C7H9ClN4O (P-1): theory against experiment

### Volume
| source | value | notes |
|---|---|---|
| r2SCAN+rVV10 | 9.23 Å³/atom | calculated |
| expt. | 9.96 Å³/atom | 298 K, diffraction |